Simulation summary

AlHf2NbO8 (space group Cmm2) by PET-OMat-S (machine-learned potential) -> Voigt–Reuss–Hill shear modulus 102.4 GPa, VRH-averaged elastic modulus E 262.0 GPa, polycrystalline Poisson's ratio ν (Hill average) 0.280, speed of sound (longitudinal, polycrystalline) 6.847 km/s, polycrystalline shear wave velocity 3.787 km/s, Debye temperature from elastic constants 552.9 K
2H-WSe2, +0.5% biaxial strain in the (0001) plane by GFN1-xTB (tight binding) -> m_h* (harmonic average over directions) 0.739 mₑ, strain energy 0.602 meV/atom, average in-plane stress (tensile positive) 0.993 GPa; vs measured: WSe2 (1H monolayer, P63/mmc): hole mass = 0.4 m_e (monolayer, doped, scanning SET compressibility)
BiInTa2Se8 (space group P2), at 0.5 GPa by optB88-vdW -> calculated band-gap energy 0.00 eV
Hf2TiSiO8 (space group I-4m2) by PET-OMat-S (machine-learned potential) -> elastic constant C44 57.25 GPa, polycrystalline Poisson's ratio ν (Hill average) 0.336, speed of sound (longitudinal, polycrystalline) 6.821 km/s, polycrystalline shear wave velocity 3.394 km/s, Debye temperature from elastic constants 500.0 K
PtNiSi2 (space group Pmc2_1), -1.5% uniaxial strain along [001] by PBE -> longest Ni bond length in the first coordination shell 2.836 Å, average lateral strain 0.472 %
Li2TaNbO6 (space group R-3), +2% biaxial strain in the (0001) plane by AM05 -> calculated E_g (direct) 2.806 eV
ScCo4Si (space group P-6m2), -1.2% biaxial strain in the (0001) plane by PET-OMat-S (machine-learned potential) -> volume per atom 12.7 Å³ per atom
Ge2SiN4 (space group Cc), -1.5% biaxial strain in the (001) plane by PBEsol -> longest N bond length in the first coordination shell 1.865 Å, perpendicular strain ε_⊥ along the (001) normal 0.922 %
Au4InGa (space group C2) by PBEsol -> volume per atom 18.2 Å³ per atom
SiAl (space group Cmmm) by PBEsol -> formation enthalpy 0.20 eV/atom
hexagonal CdTe, -3% biaxial strain in the (0001) plane by SevenNet-0 (machine-learned potential) -> volume per atom 35.3 Å³ per atom; vs measured: unstrained CdTe (F-43m): volume = 34.01 Å³/atom (diffraction)
NbAl5 (space group P6_322) by PET-OMat-S (machine-learned potential) -> frequency of the lowest Γ-point optical mode (negative values denote imaginary frequencies) 146.7 cm^-1
Li2TaAsO6 (space group R-3) by PBEsol -> electron band mass 0.68 mₑ
CoZnSiO4 (space group Imma), +2% biaxial strain in the (100) plane by PBEsol -> volume per atom 10.0 Å³ per atom
Ti3S4Se2 (space group P-3m1) by rVV10 -> DOS at E_F 0.179 states/eV per atom
SnWO5 (space group Pmc2_1), +0.8% biaxial strain in the (100) plane by PBE -> unit cell dimension a 3.771 Å, unit-cell parameter b 6.254 Å, c-axis length 10.93 Å, ρ 4.931 g/cc, mean nearest-neighbour (NN) spacing 1.886 Å, shortest W–neighbor distance in the first coordination shell 1.810 Å
Ba3Ti2SnO9 (space group P4/mmm) by rigid-ion Morse (force field) -> elastic constant C44 117.6 GPa, polycrystalline Poisson's ratio ν (Hill average) 0.261, speed of sound (longitudinal, polycrystalline) 6.596 km/s, polycrystalline shear wave velocity 3.753 km/s, Debye temperature from elastic constants 525.0 K
ZnS (space group P6_3mc), +3% biaxial strain in the (0001) plane by AM05 -> calculated band-gap energy 2.10 eV; vs measured: unstrained ZnS (phase not stated): band gap = 3.6 eV (bulk)
LiPSe2 (space group C2/m) by rSCAN (remark: doubtful: it includes the strain energy of another functional's geometry) -> formation enthalpy -0.56 eV/atom
Mg2TiGeO6 (space group R3), -3% biaxial strain in the (0001) plane by PBE (remark: doubtful: the differences between the cells may be largely numerical noise or rounding) -> m_h* (harmonic average over directions) 1.296 mₑ
Pt3HgO6 (space group Cmmm) by PBEsol (remark: without LO-TO splitting) -> ω_max(Γ) 677 cm^-1
In4SbP3 (space group P-43m), +1.5% biaxial strain in the (001) plane by GFN1-xTB (tight binding) -> volume per atom 28.5 Å³ per atom
trigonal Se, +1.6% biaxial strain in the (0001) plane by LDA -> volume per atom 23.6 Å³ per atom; vs measured: unstrained Se (P3121): volume = 27.26 Å³/atom (diffraction)
Ti6C5 (space group C2/m) by PET-OMAD-S (machine-learned potential) (remark: without LO-TO splitting) -> ω_max(Γ) 726 cm^-1